Simulation summary

formula; space group; system; method; remark; result; measured
Co8 Mo2 Ni1 Ta1; Pmm2, no. 25; -; MACE-MPA-0 (machine-learned potential); -; "VRH shear modulus G 122.9 GPa; Young's modulus (Voigt–Reuss–Hill average) 313.1 GPa; Poisson's ratio (Voigt–Reuss–Hill average) 0.274; speed of sound (longitudinal, polycrystalline) 6.104 km/s; transverse sound velocity vt of the polycrystalline aggregate 3.405 km/s; Debye characteristic temperature from elastic data 495.9 K"; -
Ge1 O4 Pb1; Cmmm, no. 65; -; MACE-MPA-0 (machine-learned potential); -; "VRH shear modulus G 75.28 GPa; Young's modulus (Voigt–Reuss–Hill average) 195.9 GPa; Poisson's ratio (Voigt–Reuss–Hill average) 0.301; speed of sound (longitudinal, polycrystalline) 5.811 km/s; transverse sound velocity vt of the polycrystalline aggregate 3.099 km/s; Debye characteristic temperature from elastic data 448.5 K"; -
Al2 N1 P1; P3m1, no. 156; -; GGA-PBE; -; "VRH shear modulus G 56.18 GPa; Young's modulus (Voigt–Reuss–Hill average) 144.2 GPa; stiffness matrix element C11 177.9 GPa; stiffness matrix element C12 77.59 GPa; stiffness matrix element C13 62.07 GPa; stiffness matrix element C33 247.2 GPa"; -
Co2 Fe1 Ni1; P-6m2, no. 187; -; EAM (force field); -; "VRH shear modulus G 56.62 GPa; Young's modulus (Voigt–Reuss–Hill average) 152.5 GPa; stiffness matrix element C11 247.0 GPa; stiffness matrix element C12 157.4 GPa; stiffness matrix element C13 94.00 GPa; stiffness matrix element C33 306.1 GPa"; -
TiSiC2; Cm; -; SevenNet-0 (machine-learned potential); -; "VRH shear modulus G 60.96 GPa; Young's modulus (Voigt–Reuss–Hill average) 165.4 GPa; Poisson's ratio (Voigt–Reuss–Hill average) 0.356; speed of sound (longitudinal, polycrystalline) 8.780 km/s; transverse sound velocity vt of the polycrystalline aggregate 4.146 km/s; Debye characteristic temperature from elastic data 611.8 K"; -
Nb2Ta3C5; C2/m; -; PET-MAD-S 1.6 (machine-learned potential); -; "VRH shear modulus G 125.7 GPa; Young's modulus (Voigt–Reuss–Hill average) 320.7 GPa; Poisson's ratio (Voigt–Reuss–Hill average) 0.275; speed of sound (longitudinal, polycrystalline) 5.883 km/s; transverse sound velocity vt of the polycrystalline aggregate 3.276 km/s; Debye characteristic temperature from elastic data 485.8 K"; -
GaAlP2; R3m; on the lattice of GaAlAs2; PET-OMat-S (machine-learned potential); -; "VRH shear modulus G 42.89 GPa; Young's modulus (Voigt–Reuss–Hill average) 96.28 GPa; stiffness matrix element C11 104.3 GPa; stiffness matrix element C12 14.30 GPa; stiffness matrix element C13 8.85 GPa; stiffness matrix element C33 109.8 GPa"; -
Hf2 Ir1 Ni1; P4/mmm, no. 123; -; MACE-MPA-0 (machine-learned potential); -; "VRH shear modulus G 28.93 GPa; Young's modulus (Voigt–Reuss–Hill average) 81.87 GPa; stiffness matrix element C11 173.1 GPa; stiffness matrix element C12 146.6 GPa; stiffness matrix element C13 155.4 GPa; stiffness matrix element C33 188.8 GPa"; -
delafossite copper indium oxide; -; -; GGA-PBEsol; -; "VRH shear modulus G 36.78 GPa; Young's modulus (Voigt–Reuss–Hill average) 101.2 GPa; stiffness matrix element C11 179.1 GPa; stiffness matrix element C12 79.13 GPa; stiffness matrix element C13 108.9 GPa"; -
Co1 Ge4 Ni2 Ti1; Pm, no. 6; -; PET-OMat-S (machine-learned potential); -; "VRH shear modulus G 30.77 GPa; Young's modulus (Voigt–Reuss–Hill average) 84.85 GPa"; -
Al4 Co1 Ni2 Ru1; R-3m, no. 166; -; SevenNet-0 (machine-learned potential); -; "VRH shear modulus G 45.91 GPa; Young's modulus (Voigt–Reuss–Hill average) 126.6 GPa; stiffness matrix element C11 251.2 GPa; stiffness matrix element C12 138.1 GPa; stiffness matrix element C13 126.2 GPa; stiffness matrix element C33 278.4 GPa"; -
cubic germanium(II) telluride; -; -; LDA; -; "VRH shear modulus G 47.32 GPa; Young's modulus (Voigt–Reuss–Hill average) 112.5 GPa; stiffness matrix element C11 181.2 GPa; stiffness matrix element C12 -0.20 GPa; stiffness matrix element C44 29.65 GPa"; "GeTe (R3m): shear modulus 23.4 GPa (ultrasonic pulse-echo time of flight); GeTe (rhombohedral, R3m): Young's modulus 58.5 GPa (ceramic, 300 K, derived from ultrasonic sound velocities)"
Mg2CdZnTe4; Cm; -; PET-OMAD-S (machine-learned potential); -; "VRH shear modulus G 13.66 GPa; Young's modulus (Voigt–Reuss–Hill average) 36.63 GPa; highest phonon frequency at q = 0 for the cell used in the calculation 270.1 cm^-1; energy relative to the Pm ordering with 46% unlike pairs -0.066 meV per atom"; -
divanadium pentoxide; P-1, no. 2; -; r2SCAN+D3(BJ)-ATM; -; "VRH shear modulus G 22.39 GPa; Young's modulus (Voigt–Reuss–Hill average) 60.05 GPa; E − E(Pmmn) 29.51 meV per atom"; -
gold monosulfide; Fm-3m, no. 225; -; MACE-MPA-0 (machine-learned potential); -; "VRH shear modulus G 24.82 GPa; Young's modulus (Voigt–Reuss–Hill average) 69.20 GPa; relative energy vs. the wurtzite polymorph -31.97 meV per atom; Poisson's ratio (Voigt–Reuss–Hill average) 0.394; speed of sound (longitudinal, polycrystalline) 3.699 km/s; transverse sound velocity vt of the polycrystalline aggregate 1.546 km/s"; -
Pt5B4; P63/mmc; -; PET-OMat-S (machine-learned potential); -; "VRH shear modulus G 36.87 GPa; Young's modulus (Voigt–Reuss–Hill average) 105.1 GPa; stiffness matrix element C11 325.8 GPa; stiffness matrix element C12 247.0 GPa; stiffness matrix element C13 225.9 GPa; stiffness matrix element C33 217.3 GPa"; -
Ga1 O3 Sc1; C2/c, no. 15; -; MACE-MPA-0 (machine-learned potential); -; "VRH shear modulus G 42.38 GPa; Young's modulus (Voigt–Reuss–Hill average) 112.8 GPa; Poisson's ratio (Voigt–Reuss–Hill average) 0.330; speed of sound (longitudinal, polycrystalline) 6.360 km/s; transverse sound velocity vt of the polycrystalline aggregate 3.201 km/s; Debye characteristic temperature from elastic data 453.8 K"; -
alpha-elemental tantalum; -; -; PET-OMAD-S (machine-learned potential); -; "VRH shear modulus G 25.75 GPa; Young's modulus (Voigt–Reuss–Hill average) 73.69 GPa; stiffness matrix element C11 205.3 GPa; stiffness matrix element C12 163.4 GPa; stiffness matrix element C44 29.54 GPa"; shear modulus 70 GPa, Young's modulus 190 GPa (wire, 0.08 mm diameter), C11 260.2 GPa (bcc, 298 K), C12 156 GPa (bcc), C44 82.3 GPa (single crystal, resonant ultrasound spectroscopy)
Li1 Pd3; Pm-3m, no. 221; -; PET-OMAD-S (machine-learned potential); -; "VRH shear modulus G 53.33 GPa; Young's modulus (Voigt–Reuss–Hill average) 142.6 GPa; stiffness matrix element C11 180.9 GPa; stiffness matrix element C12 127.5 GPa; stiffness matrix element C44 84.58 GPa; Poisson's ratio (Voigt–Reuss–Hill average) 0.337"; -
WMoAl4; F222; -; EAM (force field); doubtful: it relaxed to a cell whose proportions differ from the given one's by over 8%; "VRH shear modulus G 25.63 GPa; Young's modulus (Voigt–Reuss–Hill average) 72.44 GPa"; -
Al2 C4 Ta3 Ti3; P-3m1, no. 164; -; PET-OMat-S (machine-learned potential); -; "VRH shear modulus G 126.2 GPa; Young's modulus (Voigt–Reuss–Hill average) 306.0 GPa; stiffness matrix element C11 341.8 GPa; stiffness matrix element C12 88.47 GPa; stiffness matrix element C13 102.5 GPa; stiffness matrix element C33 323.1 GPa"; -
Ba2HgMgO4; P4/mmm; -; PET-OMat-S (machine-learned potential); -; "VRH shear modulus G 20.52 GPa; Young's modulus (Voigt–Reuss–Hill average) 54.32 GPa; stiffness matrix element C11 105.1 GPa; stiffness matrix element C12 45.00 GPa; stiffness matrix element C13 26.98 GPa; stiffness matrix element C33 69.53 GPa"; -
cubic calcium titanium trioxide; Pm-3m, no. 221; -; LDA; -; "VRH shear modulus G 116.8 GPa; Young's modulus (Voigt–Reuss–Hill average) 294.7 GPa; stiffness matrix element C11 400.7 GPa; stiffness matrix element C12 108.1 GPa; stiffness matrix element C44 100.5 GPa"; CaTiO3 (Pnma): shear modulus 105.5 GPa (polycrystal, pulse-echo ultrasonics)
Ni3Ga4; C2/m; -; PET-OMat-S (machine-learned potential); -; "VRH shear modulus G 31.54 GPa; Young's modulus (Voigt–Reuss–Hill average) 85.61 GPa"; -
α-elemental iron; -; relaxed from bcc; PET-OMat-S (machine-learned potential); -; "VRH shear modulus G 81.40 GPa; Young's modulus (Voigt–Reuss–Hill average) 199.9 GPa; ΔE vs. HCP -58.34 meV per atom; Poisson's ratio (Voigt–Reuss–Hill average) 0.228; speed of sound (longitudinal, polycrystalline) 5.326 km/s; transverse sound velocity vt of the polycrystalline aggregate 3.162 km/s"; shear modulus 81.4 GPa (α), Young's modulus 205 GPa (polycrystal, mean of compiled measurements), Poisson's ratio 0.28 (α, 293 K), longitudinal speed of sound 5900 m/s (298 K), transverse speed of sound 3224 m/s (293 K, soft iron)
Hf6AlC7; R-3m; -; SevenNet-0 (machine-learned potential); -; "VRH shear modulus G 136.7 GPa; Young's modulus (Voigt–Reuss–Hill average) 345.3 GPa; stiffness matrix element C11 437.7 GPa; stiffness matrix element C12 157.4 GPa; stiffness matrix element C13 153.2 GPa; stiffness matrix element C33 388.9 GPa"; -
Cd5 S3 Te2; R3m, no. 160; -; PET-OMat-S (machine-learned potential); -; "VRH shear modulus G 14.51 GPa; Young's modulus (Voigt–Reuss–Hill average) 39.18 GPa; stiffness matrix element C11 63.19 GPa; stiffness matrix element C12 35.28 GPa; stiffness matrix element C13 30.43 GPa; stiffness matrix element C33 75.37 GPa"; -
MgZnO2; R-3m; -; GGA-PBE; -; "VRH shear modulus G 76.50 GPa; Young's modulus (Voigt–Reuss–Hill average) 197.7 GPa; energy difference ΔE relative to Cmmm (form 1) 18.58 meV per atom"; -
NaCl-type lanthanum mononitride; -; -; AM05; -; "VRH shear modulus G 68.08 GPa; Young's modulus (Voigt–Reuss–Hill average) 173.4 GPa; stiffness matrix element C11 214.8 GPa; stiffness matrix element C12 84.09 GPa; stiffness matrix element C44 69.94 GPa; Poisson's ratio (Voigt–Reuss–Hill average) 0.274"; -
Cs1 I6 Rb1 Sn2; P4/mmm, no. 123; -; PET-OMat-S+D3(BJ) (machine-learned potential); -; "VRH shear modulus G 7.63 GPa; Young's modulus (Voigt–Reuss–Hill average) 20.01 GPa; stiffness matrix element C11 42.82 GPa; stiffness matrix element C12 4.93 GPa; stiffness matrix element C13 4.96 GPa; stiffness matrix element C33 43.00 GPa"; -
Mo3Pd; Pm-3m; on the lattice of Mo3Ni; MACE-MPA-0 (machine-learned potential); -; "VRH shear modulus G 75.66 GPa; Young's modulus (Voigt–Reuss–Hill average) 211.5 GPa; stiffness matrix element C11 387.8 GPa; stiffness matrix element C12 322.3 GPa; stiffness matrix element C44 131.1 GPa; Poisson's ratio (Voigt–Reuss–Hill average) 0.398"; -
Fe3Cu3Se4; Cm; -; PET-OMat-S (machine-learned potential); -; "VRH shear modulus G 20.81 GPa; Young's modulus (Voigt–Reuss–Hill average) 55.26 GPa"; -